Computed values

formula; symmetry; case; functional; remark; result; experiment
CClN; I4mm; -; LDA; without LO-TO splitting; highest zone-center phonon frequency 2233 cm⁻¹; CClN (Pmmn): highest zone-centre phonon 2210 cm⁻¹ (polycrystal, 78 K, Raman)
C₆H₁₆Al₂Cl₄N₂; P1̄; uniaxial strain ε = +0.5% along [010]; HISS; -; calculated smallest direct gap 7.963 eV; -
Li₂GeTe₃; Imm2; -; HSE06; -; calculated band gap 0.63 eV; -
Pb₄HgSe₂Te₃; I4mm; -; PET-OMat-S (machine-learned potential); -; formation energy -0.36 eV per atom; -
Pb2CdZnSe4; P3m1; -; r2SCAN; -; volume 31.6 Å³ per atom; -
BeCd₃S₄; I4̄2m; -; HSE06; -; "lattice constant a 5.635 Å; lattice constant c 11.14 Å; density 4.456 g/cm³; mean distance to the nearest neighbour 2.287 Å"; -
WO₂; I4₁/amd; -; RPA@r2SCAN; doubtful: it includes the strain energy of another functional's geometry; formation energy -1.80 eV per atom; WO2 (monoclinic, P21/c): formation enthalpy -589.5 kJ/mol, or -2.037 eV/atom (298 K)
W₂MoSe₆; P6̄m2; (0001) plane strained biaxially by +1.5%; LDA; -; hole mass (harmonic mean over directions) 0.919 m_e; -
YFe₂NiGa₄; R3̄m; -; PBEsol; doubtful: two programs disagree under PBEsol; net magnetic moment 0.06 μB per atom; -
NiTa₂O₆; Cmmm; -; PBEsol+U; "not the ground state; doubtful"; hole mass (harmonic mean over directions) 1.346 m_e; -
Ag₃TeSe₄; Cmmm; uniaxial strain ε = -0.5% along [001]; PBEsol; doubtful; density of states within about 0.4 eV of the Fermi level 0.430 states/eV per atom; -
Au₂In₂SnSb; R3m; -; PBEsol; -; "density of states within about 0.2 eV of the Fermi level 0.336 states/eV per atom; shear modulus (Hill average) 11.21 GPa; Young's modulus (Hill average) 32.06 GPa; elastic constant C11 92.35 GPa; elastic constant C12 64.07 GPa; elastic constant C13 70.16 GPa"; -
PtCu₃; Pmm2; uniaxially strained by -3% along [010], zero transverse strain; PBEsol; -; calculated band gap 0.00 eV; unstrained PtCu3 (disordered fcc (A1), Fm-3m): band gap 0 eV (metallic, no gap)
AgVS2; P63/mmc; -; PBEsol; -; "reflectance at 589 nm 44.17 %; refractive index at 589 nm 2.476; extinction coefficient at 589 nm 2.379; refractive index at 193 nm 1.156; extinction coefficient at 193 nm 1.806"; -
orthorhombic perovskite YScO₃; -; -; HSE12s; -; calculated band gap 6.69 eV; YScO3 (phase not stated): band gap 5.8 eV (film, co-sputtered on Ge)
RuPd2Si4; R-3m; -; PBEsol; -; density of states within about 0.2 eV of the Fermi level 0.374 states/eV per atom; -
CsRbSnF₆; P312; -; HSE06; -; formation energy -2.84 eV per atom; -
MgMoF6; Fm-3m; -; PBEsol+DMFT; -; "largest lasting moment of a d shell in the paramagnet 1.867 μB; largest instantaneous moment of a d shell 2.087 μB"; -
CoPt₂; I4/mmm; (001) plane strained biaxially by -1%; LDA; -; "density of states within about 0.2 eV of the Fermi level 0.966 states/eV per atom; mean Fermi velocity 4.338 10⁵ m/s; spin polarisation near the Fermi level -34.21 %; largest spin moment on one atom 1.873 μB"; -
NaCrSe₂; P3̄m1; 1.5 GPa; WC; -; volume 19.8 Å³ per atom; NaCrSe2 (R-3m) at ambient pressure: volume 20.34 Å³/atom (4 K, diffraction)
Ga₂Al₂AsSb₃; Fmm2; ordered variant in Aem2; HSE06; -; volume 27.4 Å³ per atom; -
Au₅Zn₄Ge; P4/mmm; -; r2SCAN; -; formation energy -0.12 eV per atom; -
CeZrSbO₆; P312; -; TASK; -; largest spin moment on one atom 0.984 μB; -
CoFe; P-3m1; -; PBEsol+SOC; not the ground state; "density of states within about 0.2 eV of the Fermi level 1.160 states/eV per atom; largest spin moment on one atom 2.453 μB; largest orbital moment on one atom, in size 0.078 μB"; CoFe (Pm-3m): ordered moment 2.9 μB (for Fe)
SeBr3; Cm; -; rev-vdW-DF2; -; volume 30.9 Å³ per atom; -
NaC₉H₇O₇; P1̄; uniaxial strain ε = -1.5% along [001]; r2SCAN+D3(BJ); -; "lowest optical phonon at the zone centre (negative if imaginary) 56.55 cm⁻¹; mean electronic relative permittivity 2.680; long-wavelength refractive index (mean over directions) 1.637"; -
AgZn₅; P6̄2m; -; r2SCAN; -; bulk modulus 101 GPa; -
SnGeSi₃; Imm2; -; PBEsol; -; volume 23.1 Å³ per atom; -
ZrSeTe; P3m1; -; r2SCAN+D3(BJ); -; formation energy -1.32 eV per atom; -
BaPb2Te3; P-3m1; -0.5% biaxial strain in the (0001) plane; DD-r2SCANH; -; calculated band gap 1.86 eV; -
B1 InP; -; -; rSCAN; -; volume 20.6 Å³ per atom; InP (F-43m): volume 25.03 Å³/atom (diffraction)
GePbC2; P3m1; at 2 GPa; LDA; -; volume 14.7 Å³ per atom; -